According to r2SCAN, La2YCd3 (space group P-3m1) has a volume per atom of 29 Å³ per atom.
According to PET-OMAD-S (machine-learned potential), rock-salt SnAs has a volume per atom of 23 Å³ per atom.
According to LDA, rhombohedral ordered Sn0.5Ge0.5 (space group R-3m, No. 166) (external pressure of 1 GPa) has a volume per atom of 28 Å³ per atom.
At the PBEsol level, cubic In4ZnMgO8 (space group F-43m, No. 216) (uniaxially strained by -1.5% along [111]) shows a volume per atom of 13 Å³ per atom.
According to r2SCAN+SOC, rhombohedral ZnGePAs (space group R3m, No. 160) has a volume per atom of 21 Å³ per atom.
According to HSE06, RuIr2 (space group P-3m1) has a volume per atom of 14 Å³ per atom.
At the r2SCAN level, AgMgSbO4 (space group I-4) shows a volume per atom of 17 Å³ per atom.
Experiment gives MoAs2 (C2) at ambient pressure a volume of 16.77 Å³/atom (diffraction). At the r2SCAN level, monoclinic MoAs2 (space group C2/m, No. 12) (external pressure of 5 GPa) shows a volume per atom of 16 Å³ per atom.